| Formula | Space group | Theory | Result | experimental value |
|---|---|---|---|---|
| TiRhGa intermetallic | P6₃/mmc, #194 | r2SCAN+rVV10 | ΔHf -0.8 eV atom⁻¹ | - |
| Al₃AsSeS₂ | Pm, #6 | DFT-r2SCAN | mass per unit volume 3.11 g cm⁻³; energy above the convex hull of competing phases 36 meV atom⁻¹; atomization energy per atom 4.13 eV atom⁻¹ | - |
| silver phosphide AgP₂ | P2₁/c, #14 | DFT-r2SCAN | mass per unit volume 4.96 g cm⁻³; energy above the convex hull of competing phases 0 meV atom⁻¹; atomization energy per atom 3.26 eV atom⁻¹ | density = 5.01 g/cm³ |
| cesium gallium iodide CsGaI₃ | P-3m1, #164 | r2SCAN+rVV10 | net spin moment 0.0 μ_B/atom | - |
| thorium telluride ThTe | P-6m2, #187 | r2SCAN+rVV10, from the Fermi surface | average unscreened plasma frequency 1.54 eV | - |
| NbSbO4 | Pnna | DFT-r2SCAN | ΔHf -2.3 eV atom⁻¹ | - |
| scandium copper aluminum germanide Sc₃CuAl₃Ge₂ | P-62m, #189 | DFT-r2SCAN | volume per atom 17 A^3/atom | - |
| BaGeF₆ | R-3m, #166 | DFT-r2SCAN | volume per atom 14 A^3/atom | volume = 13.63 Å³/atom (diffraction) |